First-principles data

- Nb4Fe4Si7 (310) [I4/mmm, tetragonal]: r2SCAN meta-GGA vacuum work function 4.55 eV
- strontium cerate (SrCeO3) [R-3, rhombohedral]: G0W0 from r2SCAN theoretical Eg,dir − Eg (G0W0, no excitonic effects) 0.03 eV
- Ca7Pd8InTe8O48 [P1, triclinic]: r2SCANh theoretical bandgap energy 1.46 eV
- Mo3Al4Ge2 [C2, monoclinic]: r2SCAN meta-GGA shear modulus G 102 GPa, Young's modulus 254 GPa
- Y7Ru2Te2 [Imm2, orthorhombic]: r2SCAN meta-GGA density 6.04 g/cm³, energy relative to the most stable decomposition products 2 meV per atom, E_coh 4.96 eV per atom, density of states at the Fermi level 0.52 per eV per atom
- Ba2HfO4 [I4/mmm, tetragonal]: r2SCAN meta-GGA elongation of the crystal's equilibrium form 1, flatness of the equilibrium crystal shape 1.598, fraction of the Wulff shape covered by the predominant {hkl} family 44 %, mean specific surface energy of the Wulff polyhedron 0.85 J m-2, E_form (5 nm NP) -3.298 eV per atom, sphericity of the Wulff shape 0.86
- Cu2GaAlSe2S2 [C2, monoclinic]: r2SCAN meta-GGA ΔEf -0.74 eV per atom
- Sr2GaO3Br (001) [P4/nmm, tetragonal]: r2SCAN meta-GGA surface energy per unit area 0.04 J m-2
- DyPdCd2 [Cmcm], (001) surface: r2SCAN meta-GGA vacuum work function 3.79 eV
- ThMgPb (001) [I4/mmm, tetragonal]: r2SCAN meta-GGA surface energy per unit area 1.02 J m-2
- BaZn2O3 [Immm, orthorhombic], point defect Li_i: the study of a defect (r2SCAN, against HSE06's band edges) ΔEf of the defect at midgap under optimal growth conditions for its formation 1.10 eV, interstitial E_f at EF = Eg/2 (elemental chemical potential) -0.30 eV
- HfNiGa (10-11) [P-62m, hexagonal], ISPIN = 1: r2SCAN meta-GGA surface energy per unit area 2.10 J m-2
- MgZnSnO4 [Imma, orthorhombic]: HSE06 hybrid DFT electron complexity factor (HSE06) 1, minimum eigenvalue of the electron effective mass tensor at the HSE06 level 0.29 m_e, HSE06 electron effective mass along the heaviest direction 0.30 m_e, assured Nv*K* for electrons (HSE06) 1, assured DOS mass md* for electrons from HSE06 0.29 m_e, min[E_CB2(k) − E_CB1(k)] for k near the CBM (HSE06, up to 5 eV) 3.04 eV
- Mg16S15Br [I-43m, cubic]: r2SCANh ΔEf -1.59 eV per atom
- SrMg3Cd12Te16 [I-43m, cubic]: HSEsol theoretical bandgap energy 1.88 eV
- Ba2Ge2Te5 [Pna2_1, orthorhombic]: HSE06 hybrid DFT theoretical bandgap energy 1.35 eV
- La3RuTl [Pnma, orthorhombic]: r2SCAN meta-GGA atomic volume 32.2 A^3/atom
- TaPt (100) [P4/mmm, tetragonal]: r2SCAN meta-GGA surface energy per unit area 2.85 J m-2
- In24Al7BN32 [P1, triclinic]: r2SCANh ΔEf -0.37 eV per atom
- monoclinic Cu2SiS3, point defect P_S: the study of a defect (r2SCAN, against HSE06's band edges) ΔEf of the defect at midgap under optimal growth conditions for its formation 0.64 eV
- CsTi2OTe2 [P4/mmm, tetragonal]: r2SCAN+rVV10 maximum local moment m_max 0.64 μ_B, μ0M 0.00 T, magnitude of the spin polarisation P at the Fermi energy 0.00 %, energy by which FM order is favored over the best competing order -44 meV per magnetic atom
- Ca8La8Fe8Sn7SbO48 [P1]: r2SCAN+U bulk elastic modulus 167 GPa
- Ba8Pt7HfTe8O48 [P312, trigonal]: r2SCANh bandgap calculated with spin–orbit coupling (SOC) 3.47 eV, density 6.63 g/cm³, energy relative to the most stable decomposition products -2 meV per atom
- rutile-type silica: GW (G0W0 from r2SCAN) theoretical bandgap energy 9.14 eV; vs experiment: optical gap = 8.75 eV (single crystal, 290 K, optical absorption threshold)
- Ti8N5 [P-4m2, tetragonal]: r2SCAN meta-GGA density 5.01 g/cm³, energy relative to the most stable decomposition products 44 meV per atom, E_coh 6.30 eV per atom, density of states at the Fermi level 0.49 per eV per atom
- Na5SnBi4 [P4/mmm, tetragonal]: r2SCAN+rVV10 density 6.50 g/cm³, energy relative to the most stable decomposition products 24 meV per atom, E_coh 2.28 eV per atom, density of states at the Fermi level 0.38 per eV per atom
- LaNiGa [Pnma, orthorhombic]: r2SCAN meta-GGA ΔEf -0.57 eV per atom
- V2WRe (331) [Fm-3m, cubic]: r2SCAN meta-GGA surface energy per unit area 3.67 J m-2
- CaNbF6 [R-3m, rhombohedral]: HSE06 hybrid DFT theoretical smallest valence-to-conduction band separation at the same k-point 2.36 eV, bandgap calculated with spin–orbit coupling (SOC) 2.21 eV
- Sr3WN4 [Pmn2_1, orthorhombic]: an optimally tuned hybrid (PBE-based) tuned percentage of short-range HF exchange 15.3 %, spread of the WF selected for tuning 2.03 Å²
- Al7RuW12O48 [P1, triclinic]: r2SCAN meta-GGA ΔEf -2.50 eV per atom
- KCdI3 [C2/c, monoclinic]: a hybrid's calculation of manganese's light (HSE06 ΔSCF on r2SCAN+U's structure, scaled to measurement) photon energy of Mn(II) emission 2.248 eV